AlAsSiS (P3m1), +1% biaxial strain in the (0001) plane, other dimensions held by r²SCAN+D3(BJ) → computed bandgap energy 1.38 eV
ZrSnO4 (P-421m) by r²SCAN50 → computed bandgap energy 8.05 eV
MnCdOS (Pmmn), AFM ↑↓↑↓ by OFR2 → computed bandgap energy 0.00 eV
β-GaTe, pressure: 4 GPa by LDA → computed bandgap energy 0.00 eV; vs measured: GaTe (P63/mmc): smallest direct gap = 1.45 eV (film, optical transmission)
B2Al2NP3 (P3m1) by AM05 → computed bandgap energy 0.00 eV
C12H12S4 (P2_1/c), pressure: 1 GPa by HSE06+D3(BJ) → computed bandgap energy 2.27 eV
Co3CePu4 (I4/mcm) by r²SCAN (remark: doubtful) → computed bandgap energy 0.00 eV
Mn6ZnGe (P-6m2) by PBEsol → computed bandgap energy 0.00 eV
Ga3InP2Sb2 (Cmm2), under uniaxial strain of +3% in the [100] direction, other dimensions fixed by r²SCAN+rVV10 → computed bandgap energy 0.17 eV
LaGa2Si2 (P-3m1) by PBEsol → computed bandgap energy 0.00 eV
Ni3CrS4 (P-43m) by TASK → computed bandgap energy 0.00 eV
Pd4In (Imma) by r²SCAN-L → computed bandgap energy 0.00 eV
VTe (Cmcm), +2% biaxial strain in the (001) plane, other dimensions held by HSE12s → computed bandgap energy 0.66 eV
Zr6RuSi2 (P-62m), on the lattice of Zr6RuGa2 by HSE06 → computed bandgap energy 0.00 eV
ZnAg2SiS4 (Pc), pressure: 6 GPa by r²SCANh → computed bandgap energy 3.17 eV; vs measured: ZnAg2SiS4 (Pc) at ambient pressure: optical gap = 3.28 eV
ZnNi6Ti (P-6m2) by rev-vdW-DF2 → computed bandgap energy 0.00 eV